Computed values

r2SCAN+D3(BJ) gives I substituting for Se (site 2 of 4) in HfZrSn2Se8 (P-3m1) (1 in 24) a lattice constant a of 3.809 Å, a lattice constant c of 25.15 Å, a mean distance from the doped site to its 3 nearest neighbours of 3.052 Å and a change in volume per atom of 2.026 %.
r2SCAN predicts that L12 CuAu3 has a lattice constant a of 4.011 Å. In the lab, it shows a = 3.98 Å (diffraction).
r2SCAN gives ZnPdIr2Sc4 (R-3m) a lattice constant a of 4.600 Å and a lattice constant c of 22.57 Å.
HSE06 predicts that Nb2AlLuO8 (P1) has a lattice constant a of 3.856 Å, a lattice constant b of 6.644 Å and a lattice constant c of 6.788 Å.